Calculated properties

1. B11 ZrAg: r2SCAN meta-GGA electrical resistivity at 300 K 16.2 μΩ·cm
2. NbVN₂ in P6̄m2: DFT (PBEsol) (remark: doubtful) electrical resistivity at 300 K 31.0 μΩ·cm
3. Ti₂InC MAX phase: DFT (PBEsol) electrical resistivity at 300 K 11.5 μΩ·cm [measured: resistivity 20 μΩ cm (300 K)]
4. CaF2-type NiSi₂, at 15 GPa: r2SCAN meta-GGA electrical resistivity at 300 K 10.7 μΩ·cm [measured: NiSi2 (Fm-3m) at ambient pressure: resistivity 50 μΩ cm (approximate value, silicide formed at 750 C)]
5. rock-salt YAs: DFT (PBEsol) electrical resistivity at 300 K 20.2 μΩ·cm
6. PtCu in P6̄m2: r2SCAN meta-GGA electrical resistivity at 300 K 4.3 μΩ·cm
7. fcc Li, +3.6% biaxial strain parallel to (110), zero out-of-plane strain: DFT (PBEsol) electrical resistivity at 300 K 9.1 μΩ·cm [measured: unstrained Li (Im-3m): resistivity 8.55 μΩ cm (DC)]
8. hcp Zr: DFT (PBEsol) electrical resistivity at 300 K 50.2 μΩ·cm [measured: resistivity 42.4 μΩ cm (hcp)]
9. rock-salt HfC, (110) plane strained biaxially by +0.5%: DFT (PBEsol) electrical resistivity at 300 K 13.8 μΩ·cm [measured: unstrained HfC (cubic (A1), Fm-3m): resistivity 37 μΩ cm]
10. L12 ZrIr3 in Pm-3m, -1.5% biaxial strain in the (001) plane: DFT (PBEsol) electrical resistivity at 300 K 8.8 μΩ·cm
11. ScSe in P6₃/mmc: DFT (PBEsol) electrical resistivity at 300 K 35.0 μΩ·cm
12. CsCl-type TiRu: r2SCAN meta-GGA electrical resistivity at 300 K 5.3 μΩ·cm
13. D022 NbAl₃: DFT (PBEsol) (remark: doubtful) electrical resistivity at 300 K 21.2 μΩ·cm
14. A15 Mo₃Si, lattice fixed to that of Mo₃Ge: DFT (PBEsol) electrical resistivity at 300 K 14.4 μΩ·cm [measured: unstrained Mo3Si (cubic, Pm-3n): resistivity 21.6 μΩ cm]
15. fcc Ca in Fm-3m, at 2 GPa: r2SCAN meta-GGA electrical resistivity at 300 K 8.4 μΩ·cm [measured: Ca (Fm-3m) at ambient pressure: resistivity 3.6 μΩ cm (298 K, conductivity)]
16. cubic LuH₂: r2SCAN meta-GGA electrical resistivity at 300 K 14.0 μΩ·cm [measured: resistivity 9.3 μΩ cm (cubic fluorite, 295 K, four-probe resistivity)]
17. body-centered cubic Rb: r2SCAN meta-GGA electrical resistivity at 300 K 4.9 μΩ·cm [measured: resistivity 12.5 μΩ cm (DC)]
18. LaSe in Fm3̄m, lattice fixed to that of LaS: DFT (PBEsol) electrical resistivity at 300 K 13.3 μΩ·cm [measured: unstrained LaSe (NaCl type, Fm-3m): resistivity 50 μΩ cm]
19. MoP in P6̄m2: DFT (PBEsol) electrical resistivity at 300 K 10.2 μΩ·cm
20. Nb2ZrC3 in P-3m1: DFT (PBEsol) electrical resistivity at 300 K 22.4 μΩ·cm
21. AuCu3-type YIn3 in Pm-3m, at 8 GPa: DFT (PBEsol) electrical resistivity at 300 K 9.6 μΩ·cm [measured: YIn3 (Pm-3m) at ambient pressure: resistivity 8 μΩ cm (single crystal, 295 K, four-wire resistance)]
22. W₂Mo in I4/mmm: DFT (PBEsol) electrical resistivity at 300 K 5.5 μΩ·cm
23. ZrVC in R3m: r2SCAN meta-GGA electrical resistivity at 300 K 36.8 μΩ·cm
24. WMo₂ in I4/mmm: DFT (PBEsol) electrical resistivity at 300 K 5.7 μΩ·cm
25. B2 YZn in Pm3̄m, [001] axis strained uniaxially by +3%: DFT (PBEsol) electrical resistivity at 300 K 64.0 μΩ·cm [measured: unstrained YZn (β' (ordered beta-brass type), Pm-3m): resistivity 30 μΩ cm (single crystal, 298 K, approximate value)]
26. HfNbN in P4/nmm, lattice fixed to that of TaNbN: DFT (PBEsol) electrical resistivity at 300 K 57.3 μΩ·cm
27. gamma-TiAl, +3% biaxial strain parallel to (001), zero out-of-plane strain: DFT (PBEsol) electrical resistivity at 300 K 22.5 μΩ·cm [measured: unstrained TiAl (phase not stated): resistivity 48.5 μΩ cm (fused sample)]
28. cubic Laves phase SrPd₂: DFT (PBEsol) electrical resistivity at 300 K 23.9 μΩ·cm
29. Ti2CGe MAX phase in P63/mmc: DFT (PBEsol) electrical resistivity at 300 K 16.1 μΩ·cm [measured: resistivity 30 μΩ cm (211 MAX phase, 300 K)]
30. rock-salt ZrN in Fm3̄m: r2SCAN meta-GGA electrical resistivity at 300 K 14.7 μΩ·cm [measured: resistivity 21 μΩ cm (fcc)]
31. rock-salt LaS in Fm3̄m, at 1 GPa: r2SCAN meta-GGA electrical resistivity at 300 K 17.3 μΩ·cm [measured: LaS (NaCl type, Fm-3m) at ambient pressure: resistivity 30 μΩ cm]
32. TaMo₃ in P4/mmm: DFT (PBEsol) electrical resistivity at 300 K 4.4 μΩ·cm